Computed values

When MnRuRhGe (space group F-43m) is calculated with DFT-LDA, the average volume per atom is 13.0 Å3/atom.
When KAgPtF6 (space group P312) (-2% (0001) biaxial strain) is calculated with PET-OMat-S (machine-learned potential), the average volume per atom is 18.6 Å3/atom.
When Cs2TeAt6 (space group I4/mmm) is calculated with DFT (r2SCAN), the average volume per atom is 49.9 Å3/atom.
When CoPtNi6 (space group P-6m2) is calculated with PET-OMat-S (machine-learned potential), the average volume per atom is 11.5 Å3/atom.
In experiments on unstrained Ag3CuS2 (I41/amd), the volume is 18.41 Å³/atom (diffraction). When Ag3CuS2 (space group I4_1/a) (+1.6% (001) biaxial strain) is calculated with SevenNet-0 (machine-learned potential), the average volume per atom is 20.8 Å3/atom.
Measurements on unstrained Ca3SnO (Pm-3m) find a volume of 22.59 Å³/atom (diffraction). We ran DFT-LDA on antiperovskite Ca3SnO (+0.75% uniaxial strain parallel to [111]) and found that its average volume per atom is 21.0 Å3/atom.
When W4IrPt3 (space group Fmm2) (-0.8% uniaxial strain parallel to [010]) is calculated with DFT (r2SCAN), the average volume per atom is 15.1 Å3/atom.
We ran DFT-LDA on Ba4As2O (space group I4mm) and found that its average volume per atom is 31.1 Å3/atom.
When CoB (Pnma) is measured, the volume is 7.86 Å³/atom (diffraction). We ran PET-MAD-S 1.6 (machine-learned potential) on cobalt monoboride (space group Pnma) and found that its average volume per atom is 7.5 Å3/atom.
We ran mBEEF on Ca2TaO3 (space group Immm) and found that its average volume per atom is 12.5 Å3/atom.
When Pb4SnSe3Te2 (space group I4mm) is calculated with GFN1-xTB (tight binding), the average volume per atom is 26.9 Å3/atom.
When xenon difluoride (space group I4/mmm) is calculated with HSE06+D3, the average volume per atom is 23.0 Å3/atom.
Measurements on As (R-3m) find a volume of 21.53 Å³/atom (diffraction). When gray arsenic is calculated with rVV10, the average volume per atom is 23.8 Å3/atom.
We ran mBEEF on Na2AlH5 (space group P4/mmm) and found that its average volume per atom is 12.1 Å3/atom.
When Hf2Ti2Mn3Ir (space group Pmmm) (+1.6% (100) biaxial strain) is calculated with DFT (PBEsol), the average volume per atom is 14.8 Å3/atom.
Experiment gives SrSnO3 (Pnma) a volume of 13.13 Å³/atom (diffraction). We ran DFT (PBEsol) on tetragonal strontium stannate and found that its average volume per atom is 13.2 Å3/atom.
When TaP (space group I41md) (-1% uniaxial strain along [001]) is calculated with DFT-LDA, the average volume per atom is 15.1 Å3/atom.
We ran PET-OMat-S (machine-learned potential) on Hg3SeTe2 (space group I-4m2) (at 4 GPa) and found that its average volume per atom is 31.9 Å3/atom.
When Ca2La2Pd2CuAg (space group Cm) (at 0.5 GPa) is calculated with DFT (PBEsol), the average volume per atom is 24.1 Å3/atom.
We ran DFT (r2SCAN) on Sr2Ag2PSb (space group P-6m2) and found that its average volume per atom is 26.1 Å3/atom.
We ran r2SCAN+D3(BJ) on HfTaS2Se2 (space group C2/m) (-2.25% (100) biaxial strain) and found that its average volume per atom is 21.4 Å3/atom.
We ran DFT (r2SCAN) on Ti3Sb4 (space group I4/mmm) and found that its average volume per atom is 21.2 Å3/atom.
When Hg5S2Te3 (space group I-4m2) is calculated with SG4, the average volume per atom is 30.8 Å3/atom.
We ran DFT (r2SCAN) on MoRh3Co2 (space group P-6m2) and found that its average volume per atom is 13.3 Å3/atom.
We ran r2SCAN+D3(BJ) on Nb3TeCl7 (space group P3m1) and found that its average volume per atom is 24.6 Å3/atom.
When Ag6CdGe (space group P4/mmm) is calculated with PET-OMat-S (machine-learned potential), the average volume per atom is 18.2 Å3/atom.
When β-ditantalum nitride (+0.75% (0001) biaxial strain) is calculated with PET-OMat-S (machine-learned potential), the average volume per atom is 13.6 Å3/atom.
When Co2GaGe (space group Fm-3m) is calculated with PET-OMat-S (machine-learned potential), the average volume per atom is 12.2 Å3/atom.
We ran rVV10 on Re3Se2Te4 (space group P-6m2) and found that its average volume per atom is 25.8 Å3/atom.
We ran DFT (r2SCAN) on Co5GaAl4 (space group P4/mmm) and found that its average volume per atom is 11.3 Å3/atom.
We ran hybrid DFT (HSE06) on Cs2Sn2STe2 (space group C2/m) and found that its average volume per atom is 42.8 Å3/atom.
We ran DFT (PBEsol) on Co2RuAl4 (space group R3m) and found that its average volume per atom is 13.3 Å3/atom.